DFT results

compound	symmetry	system	functional	remark	result	observed
MnCoPd₃Ni₃	P4̄m2	+2% uniaxial strain along [001], other dimensions held	PBEsol	-	total magnetic moment per atom 1.1 μB/atom	-
Y₂PTe₂S	P3̄m1	at 8 GPa	PBE	-	DOS near E_F (about ±0.2 eV) 0.735 states/eV per atom	-
TaSi₃C₂Ge₂	P3m1	-	LDA	doubtful: it includes the strain energy of another functional's geometry	formation energy from the elements 0.1 eV atom⁻¹	-
SrIn2Ag	P4/mmm	-	PBE	-	volume per atom 27 Å^3/atom	-
NaBrF	I4/mmm	at 3 GPa	LDA	-	m_e* 0.57 m₀	-
α-NaH₂N	Fddd	-	PBEsol	-	lattice parameter a 7.777 Å; b 9.018 Å; unit cell dimension c 10.14 Å; density ρ 1.457 g/cm3; average nearest-neighbour interatomic distance 1.381 Å; shortest center-to-vertex distance in the N coordination polyhedron 1.035 Å	a = 8.061, b = 8.949, c = 10.456 Å (diffraction, on the paper's own axes), density = 1.39 g/cm³ (298 K)
InBAl2N4	P3m1	-	PBE	-	computed smallest direct gap 1.114 eV	-
wurtzite GaP	-	on the lattice of AlP	HSE06@PBE	-	computed band gap E_g 2.1 eV	GaP (wurtzite, P63mc): band gap = 2.13 eV (nanostructure, 4 K)
PAsO₄	Pnma	-3% biaxial strain in the (100) plane, other dimensions held	r2SCAN+D3(BJ)	doubtful	orientationally averaged effective hole mass (harmonic average) 2.318 m₀	-
CrSb₂	Fdd2	+3% biaxial strain in the (010) plane	PET-OMat-S (machine-learned potential)	-	E_strain 12.82 meV atom⁻¹; mean biaxial stress (tension positive) 2.802 GPa	-
Ga₂AsSb	R3m	+4.5% uniaxial strain along [0001]	PBE	-	DOS near E_F (about ±0.2 eV) 0.038 states/eV per atom	-
Cu3VO4	I-42m	-	HSE06+D3(BJ)	-	computed band gap E_g 1.8 eV	optical gap = 1.17 eV (roughly, at an unstated temperature, by diffuse reflectance, on a powder)
W₃Sb₇	Im3̄m	-	SevenNet-0 (machine-learned potential)	-	lowest zone-center optical phonon frequency (negative if imaginary) 30.28 cm-1	-
19H-SiC	P3m1	-	HSE06@PBE	-	computed band gap E_g 2.9 eV	SiC (2H, P63mc): band gap = 3.33 eV (indirect)
In₃AlSb₃As	Pmmm	+0.8% uniaxial strain along [100]	PBE	-	volume per atom 27 Å^3/atom	-
ZnNiO2	R-3m	-	LDA	-	total magnetic moment per atom 0.5 μB/atom	-
Ti2TaCu3	P3m1	at 15 GPa	MS2	-	computed band gap E_g 0.0 eV	-
ScInN₂	I4₁/amd	-	WC	doubtful: it includes the strain energy of another functional's geometry	relative energy E_rel (reference: Cm ordering) 1.886 meV atom⁻¹	-
Mg4As2S	P-6m2	P-6m2 order with 50% unlike pairs	HSE06	-	computed band gap E_g 0.0 eV	-
GaAlNP	P3m1	-	PET-OMAD-S (machine-learned potential)	without LO-TO splitting	highest Γ-point phonon frequency 658 cm-1	-
Mn₃Co	P4/mmm	-	r²SCAN	-	total magnetic moment per atom 2.8 μB/atom	-
Ge₃Si₃N₈	P6̄	at 5 GPa	MACE-MPA-0 (machine-learned potential)	-	volume per atom 11 Å^3/atom	-
Ba₂F₂ClI	P4mm	-0.5% uniaxial strain along [110]	HSE06@PBE	-	computed band gap E_g 5.5 eV	-
rutile HfO2	P42/mnm	+1% uniaxial strain along [110]	CHGNet 0.3.0 (machine-learned potential)	-	E_strain 1.312 meV atom⁻¹; applied uniaxial stress (σ > 0 for tension) 3.306 GPa	-
BaTiO₃	P4mm	on the lattice of PbTiO3	PBE	doubtful	static relative permittivity 38	unstrained BaTiO3 (P4mm): static permittivity = 1200 (at 3 GHz)
AuAgIn	P6₃/mmc	-	revPBE	doubtful: it includes the strain energy of another functional's geometry	formation energy from the elements 0.0 eV atom⁻¹	-
Cd₂SnZnO₄	Pmm2	-1% uniaxial strain along [001]	HSE06@PBE	-	computed band gap E_g 1.4 eV	-
rock-salt ZrN	Fm3̄m	-2.4% uniaxial strain along [110]	optB88-vdW	-	DOS near E_F (about ±0.2 eV) 0.332 states/eV per atom; Fermi velocity averaged over the Fermi surface 9.935 10⁵ m/s; E_strain 7.026 meV atom⁻¹; applied uniaxial stress (σ > 0 for tension) -7.922 GPa	-
InAlGaAs₃	Cm	-	PET-MAD-S 1.6 (machine-learned potential)	-	isotropic shear modulus μ (Hill approximation) 34.71 GPa; Hill Young's modulus E_H 87.97 GPa; Poisson's ratio (Voigt–Reuss–Hill average) 0.267; estimated Vickers hardness (empirical correlation) 5.241 GPa; polycrystalline longitudinal sound velocity 4.725 km s⁻¹; v_t (polycrystal) 2.663 km s⁻¹	-
SbGa₂As₃	P3m1	-	PBEsol	-	DOS near E_F (about ±0.2 eV) 0.338 states/eV per atom	-
BiSbS₃	R3m	-	PBE+D3(BJ)	-	formation energy from the elements -0.4 eV atom⁻¹	-
Mg₂ZnO₃	P3̄m1	+1% biaxial strain in the (0001) plane	WC	-	computed smallest direct gap 3.341 eV	-